Crystal	Symmetry	Case	Method	Remark	Result	expt.
PtCu3	#221	-	vdW-DF3-opt2	-	average volume per atom 12.7 Å3/atom	-
RbY(TeO3)2	#62	-	r2SCAN+D4	-	lattice constant a 13.700 Å; lattice parameter b 6.062 Å; lattice parameter c 8.524 Å	a = 13.728, b = 6.041, c = 8.632 Å (298 K, diffraction, on the paper's own axes)
CrB-type ZrPd	-	-	vdW-DF2	-	average volume per atom 20.7 Å3/atom	-
3R-copper indium oxide	-	-	PBE	-	lattice constant a 3.359 Å; lattice parameter c 17.469 Å	a = 3.292, c = 17.388 Å (delafossite)
TbB2 (terbium diboride)	#191	-	r2SCANh	-	E_f -0.61 eV/atom	-
rock-salt calcium telluride	#225	-	B3LYP	-	lattice constant a 6.464 Å	a = 6.34 Å (rock-salt, 298 K)
Nd3Ga3Ge2O10S3	#190	-	r2SCAN	4f levels left out	computed electronic band gap 3.77 eV	-
Cs2ZnGe3Se8	#19	-	r2SCAN0	-	lattice constant a 7.618 Å; lattice parameter b 13.150 Å; lattice parameter c 17.722 Å	a = 7.576, b = 12.619, c = 17.654 Å (293 K, diffraction, on the paper's own axes)
Cs2Cd3Te4	#72	-	B3LYP	-	average volume per atom 43.0 Å3/atom	volume = 37.08 Å³/atom (diffraction)
RbAg2SbS4	P3221	-	r2SCANh	-	average volume per atom 26.9 Å3/atom	volume = 26.49 Å³/atom (diffraction)
tetragonal FeTe	P4/nmm	-	RPBE	-	μ_spin(Fe) 2.61 Bohr magnetons	ordered moment = 2 μB (for Fe)
alpha-potassium nitrate	#62	-	LDA	-	average volume per atom 14.0 Å3/atom	volume = 15.96 Å³/atom (298 K, diffraction)
MgGa2S4 (magnesium thiogallate)	#15	structure from r2SCAN relaxation	PBEsol	on the structure from r²SCAN	optical dielectric constant 5.76	-
CsCl-type thallium bromide	#221	-	PBE	too near zero to be told from an imaginary frequency; without LO-TO splitting	highest Γ-point phonon frequency 17 cm⁻¹	zone-centre TO phonon = 43 cm⁻¹ (infrared reflectivity oscillator fit)
B3 beryllium sulfide	-	-	SCAN	-	E_f -1.26 eV/atom	formation enthalpy = -233 kJ/mol, or -1.21 eV/atom (298 K, thermochemical tables)
SrBi2Nb2O9	Cmc21	-	HSE06+D3	the highest polar mode's	Γ-point TO mode frequency 928 cm⁻¹	-
CdCl2-type cobalt chloride	-	-	HSE06+D3	D3 may have made this false	static dielectric constant 5.4	-
MgS	F-43m	-	OFR2	-	average volume per atom 22.2 Å3/atom	MgS (Fm-3m): volume = 17.61 Å³/atom (diffraction)
ThOTe (thorium oxytelluride)	#129	structure from r2SCAN relaxation	CAM-B3LYP	it relaxed far from the starting structure	computed direct gap E_g^dir 4.07 eV	optical gap = 1.45 eV (at an unstated temperature, by optical absorption, on a single crystal)
La2O2(SO4) (lanthanum oxysulfate)	#15	-	PBE0	-	computed direct gap E_g^dir 7.77 eV	band gap = 5.3 eV (monoclinic)
CeNiC2	Amm2	-	RPBE	in its own antiferromagnetic order	net magnetization 0.00 Bohr magnetons per atom	-
Bi2Mo2O9	#14	-	RPBE	without LO-TO splitting	highest Γ-point phonon frequency 915 cm⁻¹	-
rock-salt germanium telluride	-	-	BLYP	-	optical dielectric constant 54.5	GeTe (R3m): electronic permittivity = 35 (2e+20 carriers per cm³)
cotunnite-type stannous chloride	#62	-	LAK	-	E_f -1.27 eV/atom	formation enthalpy = -333 kJ/mol (298 K)
Zn2MoO4(TeO3)	P21	-	LDA	-	average volume per atom 13.2 Å3/atom	volume = 14.14 Å³/atom (293 K, diffraction)
3C-SiC	F-43m	-	revPBE+D3	-	stiffness matrix element C33 396 GPa; stiffness matrix element C44 253 GPa; stiffness matrix element C66 253 GPa	C44 = 256 GPa (cubic)
BaEr2ZnO5	#62	-	BLYP	-	E_f -2.99 eV/atom	-
fluorite calcium fluoride	-	-	r2SCAN	-	E_f -4.25 eV/atom	formation enthalpy = -1219.6 kJ/mol (fluorite, 298 K)
KCu3S2	C2/m	-	PBE+D3	-	E_f -0.47 eV/atom	-
CrAs (chromium arsenide)	#62	-	vdW-DF2	-	stiffness matrix element C33 114 GPa; stiffness matrix element C44 75.3 GPa; stiffness matrix element C66 48.6 GPa	-
AlB2-type titanium diboride	-	-	BEEF-vdW, with its ensemble's spread	-	E_f -1.06 eV/atom	formation enthalpy = -77.4 kcal/mol, or -1.12 eV/atom (298 K, oxygen bomb calorimetry)
Co3Al2Si3O12	#230	-	PBE0	-	bulk modulus B 182 GPa	-